HSE06 predicts that Pb₃SrS₄ (#65) has a calculated bandgap of 1.3 eV. HISS predicts that NbWMoC3 (Amm2) has a mean atomic volume of 10 Å3/atom. PBEsol predicts that AlNb₂C (#166) (remark: without LO-TO splitting) has a highest Γ-point phonon frequency of 667 cm-1. r²SCAN predicts that CoFeMn₂Ba₂P₄ (#21) (under an applied pressure of 9 GPa) has a density of states within about 0.2 eV of the Fermi energy of 0.619 states/eV per atom. PET-OMat-S (machine-learned potential) gives Ca₂PI (#164) (remark: without LO-TO splitting) a highest Γ-point phonon frequency of 256 cm-1. PBEsol gives SnVO₄ (#109) a calculated bandgap of 0.0 eV. vdW-DF3-opt2 predicts that ZnW₂O₄ (#227) has a density of states within about 0.4 eV of the Fermi energy of 0.397 states/eV per atom. G0W0+BSE predicts that GaMnInF₆ (#149) has a binding energy of the first direct exciton of 1.697 eV and an index of refraction at 589 nm (excitons included) of 1.554. HSE06 predicts that Ti₂HfB₆ (#191) (lattice fixed to that of HfZr₂B₆) has a density of states within about 0.2 eV of the Fermi energy of 0.117 states/eV per atom. HSE06 gives Cu₂Ni (#164) (+2.25% [11-20] uniaxial strain) a mean atomic volume of 11 Å3/atom. r²SCAN predicts that Pt₄VMnHf₂ (#65) (lattice fixed to that of Mo₂MnVPt₄) has a min. optical phonon freq. at Γ (imag. as negative) of 85.79 cm-1. HSE06 gives Cs3K2AgSb2 (R-3m) (-4.5% biaxial strain in the (0001) plane) a strain component in the direction normal to (0001) of 1.593 %. r²SCAN predicts that CuCdBa (#187) has a ρ0λ within the basal plane of 14.03 10⁻¹⁶ Ω m² and a ρλ figure of merit for c-axis transport of 18.54 10⁻¹⁶ Ω m². HSE06 gives Sc₂CuLiS₄ (#121) (lattice fixed to that of LiCuSc₂Se₄) (remark: without LO-TO splitting) a highest Γ-point phonon frequency of 308 cm-1. In experiments on Cd2Y (P-3m1), the volume is 24.09 Å³/atom (diffraction). BEEF-vdW predicts that Cd₂Y (#191) has a mean atomic volume of 25 Å3/atom. WC predicts that Ag₂LaMg (#225) has a density of states within about 0.2 eV of the Fermi energy of 0.882 states/eV per atom and a mean Fermi velocity ⟨vF⟩ of 4.193 10⁵ m/s. SevenNet-l3i5+D3(BJ) (machine-learned potential) predicts that SnNa₂K₂O₄ (#12) has an E_f of -1.6 eV per atom. r²SCAN gives GaScZnSe₃Te (#1) an ε∞ (isotropic average) of 6.557 and a mean long-wavelength refractive index of 2.561. When NbLaO4 (C2/c) is measured, the refractive index is 2.105 (at 589 nm, middle principal value). r²SCAN gives NbLaO₄ (#13) a min. optical phonon freq. at Γ (imag. as negative) of 109.1 cm-1, an ε∞ (isotropic average) of 4.556 and a mean long-wavelength refractive index of 2.134. PBEsol gives Pt₂Nb (#227) a B0 of 267 GPa. AM05 predicts that Zn₄OTe₃ (#215) ((001) plane strained biaxially by +3%) (remark: doubtful) has a density of states within about 0.2 eV of the Fermi energy of 0.203 states/eV per atom. PBEsol predicts that Cu₂MgSiSeTe₃ (#8) (ε_biax = +2.25% in the (001) plane, all other strains zero) has an E_strain of 9.683 meV per atom and an avg. in-plane stress (+ = tension) of 2.552 GPa. GFN1-xTB (tight binding) predicts that Pb3SnSeTe3 (P4/mmm) has a min. optical phonon freq. at Γ (imag. as negative) of -70.61 cm-1. WC predicts that W₂N (#194) ((0001) plane strained biaxially by +1.6%) (remark: without LO-TO splitting) has a highest Γ-point phonon frequency of 556 cm-1. r²SCAN+D3(BJ) predicts that TaNb2Se6H3 (Cm) has a calculated bandgap of 1.6 eV. HSE06+D3(BJ) predicts that HfSe₂BrCl (#1) has a mean atomic volume of 25 Å3/atom. PET-OMat-S (machine-learned potential) predicts that Al₅In (#47) (remark: doubtful: it relaxed to a cell whose proportions differ from the given one's by over 8%) has an E_f of 0.1 eV per atom. In experiments on InNaO2 (R-3m), the optical gap is 3.85 eV (from a Tauc plot, at an unstated temperature, by diffuse reflectance, on a powder). HSE06 gives InNaO₂ (#194) a calculated minimum direct energy gap of 3.501 eV. MACE-MPA-0 (machine-learned potential) gives ScZrIn (I4mm) (remark: doubtful: it relaxed to a cell whose proportions differ from the given one's by over 8%) a mean atomic volume of 23 Å3/atom. LDA predicts that PoGa2Te4 (I4/m) has a mean atomic volume of 31 Å3/atom. PBEsol predicts that IrPt2Ag (Pmmm) has a min. optical phonon freq. at Γ (imag. as negative) of 95.88 cm-1. r²SCAN predicts that orthorhombic PbCsBr₃ (#62) (+0.8% [001] uniaxial strain) has an E_strain of 0.138 meV per atom and a uniaxial stress (tension positive) of 0.142 GPa.